Simulation summary

Ba4Fe3TiO12 (Cm) was studied in r2SCAN meta-GGA, where its volume equals 13.2 Å3/atom. Within HSE06+D3, PdPtBr4 (P41) is found to have a volume of 24.9 Å3/atom. Within r2SCAN meta-GGA, AgCr2Te3I (R-3m) is found to have a volume of 28.2 Å3/atom. Li2IrSi3 (P63/mmc) was studied in DFT (PBE), where its volume equals 14.3 Å3/atom. NiPt(CN)6 (Fm-3m) was studied in r2SCAN+rVV10, where its volume equals 20.0 Å3/atom. ZrSnN2 (R3m) was studied in r2SCAN meta-GGA, where its volume equals 16.5 Å3/atom. Within r2SCAN+rVV10, CdIn2Cl4 (I4/mmm) is found to have a volume of 29.3 Å3/atom. Within r2SCAN+rVV10, SrOs2P2 (I4/mmm) is found to have a volume of 18.4 Å3/atom. Within DFT (PBE), WOs2B (Pnma) is found to have a volume of 12.6 Å3/atom. LiMnRe3O12 (P1) was studied in r2SCAN+U, where its volume equals 21.3 Å3/atom. Within r2SCAN meta-GGA, CeNiGe3 (Cmmm) is found to have a volume of 18.8 Å3/atom. Mg2Cu (I4/mcm) was studied in r2SCAN meta-GGA, where its volume equals 17.8 Å3/atom. When Mg2Cu (Fddd) is measured, the volume is 18.22 Å³/atom (diffraction). CsAlTe3 (P21/c) was studied in r2SCAN+rVV10, where its volume equals 39.3 Å3/atom. Within r2SCAN meta-GGA, Mg4Sb2S (R3m) is found to have a volume of 25.7 Å3/atom. ScRuP (P-62m) was studied in DFT (PBE), where its volume equals 15.0 Å3/atom. MgNiIrGa (F-43m) was studied in r2SCAN meta-GGA, where its volume equals 13.4 Å3/atom.